Calculated properties

r²SCAN+rVV10 run on chalcopyrite CdGeP2 (space group I-42d) finished: LTC in the direction of easiest heat flow at 300 K from the phonon Boltzmann equation at the r2SCAN level = 14.24 W/m·K
optB86b-vdW run on rhombohedral Ca2N (space group R-3m) finished: total magnetic moment per atom = 0.00 μB per atom
r²SCAN run on NaAuSn (space group Pnma) finished: crystal density = 8.03 g/cc, energy above the convex hull of competing phases = -36 meV atom⁻¹, cohesive energy = 2.97 eV/atom, D(E_F) = 0.23 per eV per atom
r²SCAN0 run on pyrochlore Dy2Ti2O7 finished: electronic dielectric constant = 4.67, frequency of the lowest Γ-point optical mode = 32 cm^-1, highest Γ-point phonon frequency including LO–TO splitting = 822 cm^-1; vs observed: electronic permittivity = 5 (parameter of oscillator fit to infrared reflectivity)
the Bethe-Salpeter equation for an X-ray absorption spectrum (on r²SCAN's bands) run on ScAlO3 perovskite (space group Pnma) (remark: at one of O's 2 sites) finished: O K-edge XANES first-peak cross section (BSE) = 1.66 Mb
HSE06 run on orthorhombic PbSc2S4 (space group Pnma) finished: total magnetic moment per atom = 0.00 μB per atom
PBE0 run on scheelite ZrGeO4 finished: computed smallest direct band-gap energy E_g,dir = 6.74 eV, crystal density = 6.07 g/cc, energy above the convex hull of competing phases = -16 meV atom⁻¹
r²SCAN+D4 run on orthorhombic Nb2AsS10 (space group P21212) finished: crystal density = 2.87 g/cc, energy above the convex hull of competing phases = 28 meV atom⁻¹